Simulation summary

We ran RPA, on RPBE's structures on In2 Rh3 Ti1(100) in Cmmm (sites: 2) and found that its E_ads^RPA(CO) is -1.25 eV.
We ran HSE06 on Al1 Dy1 O3 in Pnma (remark: 4f levels left out) and found that its calculated direct band gap is 7.45 eV.
We ran r2SCAN on the (2-1-11) surface of Ba13Au14As14 in P-3 and found that its work function Φ is 3.6 eV.
When Ag2 Ni1 Ti2 in I4/mmm is calculated with r2SCAN, the ΔEf is -0.1 eV/atom.
When As-site Ge (GeAs) in wurtzite AlAs in P63mc is calculated with the study of a defect (r²SCAN, against HSE06's band edges), the E_f(defect) at EF = (EV + EC)/2 for the most favorable chemical potentials is 0.33 eV.
We ran HSEsol on Ag2 S1 in Cmcm and found that its volume per atom is 20 Å³ per atom. Experimentally, Ag2 S1 (P21/c) has a volume of 18.90 Å³/atom (diffraction).
When Pt2ZnAl in I4/mmm is calculated with r2SCAN, the shear modulus G is 79 GPa and the elastic modulus is 211 GPa.
We ran r2SCAN on Ni17 Ru3 Y4 in P-62m and found that its volume per atom is 14 Å³ per atom.
When B2 W3 in P4/mbm is calculated with r2SCAN, the theoretical density is 16.58 g/cc, the decomposition energy (negative if stable) is 34 meV per atom, the cohesive energy (E_coh) is 7.53 eV/atom and the Fermi-level density of states is 0.40 per eV per atom.
We ran r2SCAN on O4 Rb1 Sc15 in P-6m2 and found that its ΔEf is -1.2 eV/atom.
We ran r²SCAN+U+rVV10 on the (201) surface of Fe2Cr4O15 in C2 and found that its E_vac − E_VBM (semilocal DFT) is 8.69 eV and its electron affinity at the semilocal level is 6.76 eV.
We ran r²SCAN+rVV10 on Cl14 Cs1 Ni14 Si14 Y14 Zr7 in P-3 and found that its volume per atom is 23 Å³ per atom.
We ran r²SCAN+rVV10 on Ba4 K1 Sb3 in Pnma and found that its ΔEf is -1.2 eV/atom.
When O19 Pa7 Tl1 in P-6c2 is calculated with r2SCAN, the ΔEf is -3.5 eV/atom.
We ran r2SCAN on Co5 Fe3 Li3 Si8 Ta5 V3 in R3m and found that its calculated direct band gap is 0.80 eV.
When BaPdSe2 in Cmcm is calculated with r2SCAN, the bulk modulus K is 39 GPa.